Simulation summary

MnMoN2 (P63/mmc) by DFT (r2SCAN) (remark: not the ground state) -> density 7.346 g/cm³, mean distance to the nearest neighbour 2.149 Å, lattice constant a 2.938 Å, lattice constant c 10.82 Å, mean distance from the Mn site to its 6 nearest neighbours 2.213 Å
ferroelectric LiNbO3 (R3c), +1% biaxial strain in the (11-20) plane, other dimensions held by DFT (PBEsol) -> energy relative to the unstrained cell 1.814 meV/atom, mean in-plane stress, positive in tension 2.691 GPa
ordered PbHf0.5Ti0.5O3 (Imm2, no. 44) by hybrid DFT (HSE06) -> computed band gap 2.97 eV
InAl3N4 (R3m) by PET-MAD-S 1.6+D3(BJ) (machine-learned potential) -> volume 11.6 Å³ per atom
Pb2CdS2Se (Cm) by DFT (r2SCAN) (remark: without LO-TO splitting) -> top optical phonon 260 cm⁻¹
LaAu2Zn2 (I4/mmm), +1% uniaxial strain along [001] by HISS+SOC -> computed band gap 0.00 eV
COTe (R3m, no. 160) by HSE06+D3 -> computed smallest direct gap 4.148 eV
In2GaGe3 (Pm) by DFT (PBEsol) -> volume 20.7 Å³ per atom
ordered ZnGe0.5Si0.5Sb0.5P1.5 (P1, no. 1) by DFT (r2SCAN) (remark: without LO-TO splitting) -> top optical phonon 458 cm⁻¹
CsK2LaI6 (R3, no. 146) by SevenNet-0 (machine-learned potential) -> elastic constant C44 2.34 GPa, highest zone-centre vibration of the computed cell 114.0 cm⁻¹, Poisson's ratio (Hill average) 0.402, longitudinal speed of sound in a polycrystal 1.648 km/s, transverse speed of sound in a polycrystal 0.667 km/s, elastic Debye temperature 58.78 K
NaLiCdO2 (C2/m, no. 12) by MACE-MPA-0 (machine-learned potential) -> volume 13.8 Å³ per atom
SrTiSb (I4/mmm, no. 139) by DFT (r2SCAN) (remark: doubtful: a missing or small moment may come from starting with too little spin, or none) -> volume 27.7 Å³ per atom
magnesium sulfate (I4_1/amd, no. 141) by DFT (PBEsol) -> volume 10.2 Å³ per atom [experimental value: MgSO4 (Pnma): volume 11.35 Å³/atom (diffraction)]
ScGaS3 (P2_1/m, no. 11) by PET-OMat-S+D3(BJ) (machine-learned potential) -> highest zone-centre vibration of the computed cell 393.5 cm⁻¹
Hf5InPt4 (C2/m, no. 12) by hybrid DFT (HSE06) -> computed band gap 0.00 eV
Ga7Sb5As2 (R3m, no. 160), at 2 GPa by DFT (r2SCAN) -> lowest optical phonon at the zone centre (negative if imaginary) 29.08 cm⁻¹
ordered Ge0.5SiSn0.5PbC2 (P1, no. 1), uniaxial strain ε = -1% along [001] by DFT (PBEsol) -> lowest optical phonon at the zone centre (negative if imaginary) 84.46 cm⁻¹
CaMg2S3 (P-3m1, no. 164) by DFT (PBEsol) -> computed smallest direct gap 3.357 eV
In2BiSe (R-3m), on the lattice of In2BiTe by DFT (r2SCAN) (remark: without LO-TO splitting) -> top optical phonon 100 cm⁻¹
BaMgAg2In (I-4m2) by AM05 -> volume 25.8 Å³ per atom
Ni2AuGa (P4/mmm, no. 123), (001) in-plane biaxial strain of +2.4% by WC -> volume 13.2 Å³ per atom
TiFe (Cmmm) by MACE-MPA-0 (machine-learned potential) -> volume 13.3 Å³ per atom [experimental value: TiFe (Pm-3m): volume 13.18 Å³/atom (diffraction)]
TiMoC (Pmn2_1, no. 31) by DFT (LDA) -> energy of formation -0.55 eV per atom
Heusler TiNi2In by DFT (r2SCAN) -> volume 14.0 Å³ per atom
GaAl3N3P (Amm2, no. 38) by PET-OMat-S+D3(BJ) (machine-learned potential) -> energy of formation -0.87 eV per atom
ZrSnPtS6 (P3m1) by GLLB-SC -> computed band gap 1.41 eV
MgCdHg2Se4 (I-42m), +1.6% uniaxial strain along [100], other dimensions held by hybrid DFT (HSE06) (remark: without LO-TO splitting) -> top optical phonon 263 cm⁻¹
YCo2Si2 (I4/mmm, no. 139) by DFT (PBEsol) -> energy of formation -0.90 eV per atom
antiperovskite La3AlN (Pm-3m) by DFT (r2SCAN) -> bulk modulus 69 GPa
ordered Sr0.5Ca0.5Co2Ge2 (Cmmm, no. 65) by DFT (r2SCAN) -> density of states within about 0.2 eV of the Fermi level 0.372 states/eV per atom
ordered SrMgAuSi1.5Ge0.5 (C2, no. 5) by WC -> energy of formation -0.57 eV per atom
wurtzite SiGe (P63mc), -1.2% biaxial strain in the (0001) plane by GFN1-xTB (tight binding) -> volume 22.8 Å³ per atom